Simulation summary

[DFT-PBE] ScIn2N3 (space group P-3m1) (remark: doubtful): average ε_∞ = 9.796, static refractive index n(0) averaged over directions = 3.130
[DFT-r2SCAN] Ag (space group Fm-3m): electronic DOS in a window of about ±0.2 eV centered on the Fermi energy = 0.257 states/eV per atom, ⟨v_F⟩ = 14.73 10⁵ m/s, ħω_p (directional average) = 9.343 eV, ⟨ρλ⟩ (orientational average) = 8.495 10⁻¹⁶ Ω m²; vs expt.: plasma energy = 8.9 eV (Drude fit to optical data)